CaLaLuHfO6 (Pc, No. 7) | a hybrid's calculation of manganese's light (HSE06 ΔSCF on r2SCAN+U's structure, scaled to measurement) | luminescence energy of divalent manganese 1.98 eV